First-principles data

We ran GGA-PBEsol on Tl2InGaSe4 (space group I-42m) (+4.5% uniaxial strain along [001], other dimensions held) and found that its computed smallest direct gap is 0.744 eV.
When TiWO5 (space group Pmn2_1) (biaxial ε∥ = -1.6%, (001) plane) is calculated with r2SCAN+D3(BJ), the computed smallest direct gap is 1.857 eV.
We ran HSE06@PBE on CdZn3Te4 (space group Amm2) (under uniaxial strain of +1.6% in the [001] direction) and found that its computed smallest direct gap is 1.578 eV.
We ran GGA-PBE on Hf3Si3N8 (space group R3) and found that its computed smallest direct gap is 2.770 eV.
When K2Ge2Se5 (space group P2_1/m) ([001], [010] shear strain component = +4.5%) is calculated with GGA-PBE, the computed smallest direct gap is 1.814 eV.
We ran GGA-PBE on KBiHf2O6 (space group Amm2) (starting from the monoclinic Cm structure) and found that its computed smallest direct gap is 3.860 eV.
When Ba4Nb2O9 (space group P6_3/m) (biaxial ε∥ = +0.8%, (0001) plane) is calculated with PBE0, the computed smallest direct gap is 5.941 eV.
When ZrSi4C5 (space group I-4) is calculated with HSE06@PBE, the computed smallest direct gap is 2.734 eV.
We ran RPBE on SnGeO4 (space group Cmmm) ([100], [001] shear strain component = +2.25%) and found that its computed smallest direct gap is 0.478 eV.
When Sr2HfPbO6 (space group Amm2) is calculated with GW (G0W0@PBE), the computed smallest direct gap is 2.275 eV.
When SrCdF4 (space group R-3m) (at 12 GPa) is calculated with PBE0@PBE, the computed smallest direct gap is 7.879 eV.
When WSSe (alloy, P63/mmc) is measured, the optical gap is 1.77 eV (1 layer, micro-photoluminescence peak). We ran r²SCAN on 2H-WSSe (+2% biaxial (0001) strain at constant perpendicular cell length) and found that its computed smallest direct gap is 1.532 eV.
When GeSi3O8 (space group Immm) is calculated with GGA-PBE, the computed smallest direct gap is 3.871 eV.
When Ba2ZrPbO6 (space group Fm-3m) is calculated with GGA-PBEsol, the computed smallest direct gap is 2.018 eV.
We ran GW (G0W0@PBE) on Zr2Co2PSb (space group R3m) (at 1.5 GPa) and found that its computed smallest direct gap is 1.367 eV.
We ran GGA-PBEsol on GeSiO4 (space group P21) and found that its computed smallest direct gap is 3.989 eV.
When Y2O3 (cubic, Ia-3) is measured, the band gap is 5.6 eV. We ran LDA+U on Y2O3 (space group P-4m2) and found that its computed smallest direct gap is 1.582 eV.
We ran GGA-PBE on InAlSb2 (space group P-4m2) and found that its computed smallest direct gap is 0.246 eV.
We ran GGA-PBE on TiSiO4 (space group P2) and found that its computed smallest direct gap is 4.039 eV.
When unstrained SrTiO3 (cubic perovskite, Pm-3m) is measured, the smallest direct gap is 3.75 eV (Γ-Γ). We ran GW (G0W0@LDA) on tausonite (SrTiO3) (biaxial ε∥ = +4.5%, (001) plane) and found that its computed smallest direct gap is 3.469 eV.
When γ-Ge3N4 (space group Fd-3m) is calculated with r²SCAN, the computed smallest direct gap is 2.712 eV.
As measured, BaZr0.5Sn0.5O3 (alloy, Pm-3m) has a band gap of 4.2 eV (UV-vis diffuse reflectance at room temperature). We ran PW91 on Ba2ZrSnO6 (space group P4/mmm) and found that its computed smallest direct gap is 2.487 eV.
When Y2Sc5N7 (space group R-3m) is calculated with r²SCAN, the computed smallest direct gap is 1.149 eV.
We ran GLLB-SC on Hf2TiS3Se3 (space group Cm) (biaxial ε∥ = +1.5%, (001) plane) and found that its computed smallest direct gap is 0.831 eV.